When L12 ZrAl3 (space group Pm-3m) is calculated with r2SCAN, the average volume per atom is 17.1 Å³ per atom. Measurements on ZrAl3 (I4/mmm) find a volume of 17.26 Å³/atom (diffraction).

When NaTlS2 (space group R-3m) is calculated with MACE-MPA-0+D3(BJ) (machine-learned potential), the average volume per atom is 21.8 Å³ per atom.

We ran EAM (force field) on bcc Nb (P = 3 GPa) and found that its average volume per atom is 17.8 Å³ per atom. In experiments on Nb (Im-3m) at ambient pressure, the volume is 17.98 Å³/atom (diffraction).

When Mo3Au (space group Fm-3m, cubic) is calculated with PBEsol, the average volume per atom is 15.8 Å³ per atom.

We ran PBE on IrCu (space group P-6m2) and found that its average volume per atom is 13.6 Å³ per atom.

We ran PET-OMAD-S (machine-learned potential) on CdPbSe2 (space group P-4m2, tetragonal) and found that its average volume per atom is 33.2 Å³ per atom.

We ran PBEsol+D3(BJ) on InAl2PAs2 (space group I-4m2, tetragonal) (biaxial ε_∥ = +1.5%, (001) plane) and found that its average volume per atom is 23.3 Å³ per atom.

When PtAu (space group P4/mmm, tetragonal) is calculated with PBEsol, the average volume per atom is 15.9 Å³ per atom.

When Sr4H4BrCl3 (space group I4mm) is calculated with PBEsol, the average volume per atom is 19.4 Å³ per atom.

When TiHfCN (space group P4/mmm, tetragonal) is calculated with PET-OMat-S (machine-learned potential), the average volume per atom is 11.1 Å³ per atom.

When zinc-blende InP (space group F-43m) (+2% biaxial strain in the (110) plane) is calculated with MACE-MPA-0 (machine-learned potential), the average volume per atom is 27.4 Å³ per atom. Experimentally, unstrained InP (F-43m) has a volume of 25.27 Å³/atom (diffraction).

When hcp Hf (space group P63/mmc, hexagonal) is calculated with PBEsol, the average volume per atom is 21.5 Å³ per atom. Experiment gives Hf (P63/mmc) a volume of 22.35 Å³/atom (diffraction).

We ran LDA on rhombohedral Al4C3 (space group R-3m, rhombohedral) and found that its average volume per atom is 11.3 Å³ per atom. In the lab, Al4C3 (R-3m) shows a volume of 11.42 Å³/atom (diffraction).

We ran PET-OMAD-S (machine-learned potential) on cubic SrF2 and found that its average volume per atom is 15.9 Å³ per atom. When it is measured, the volume is 15.54 Å³/atom (diffraction).

When BSb (space group F-43m) is calculated with r2SCAN, the average volume per atom is 18.2 Å³ per atom.

When A15 Ta3Si (space group Pm-3n, cubic) is calculated with PET-OMAD-S (machine-learned potential), the average volume per atom is 16.3 Å³ per atom.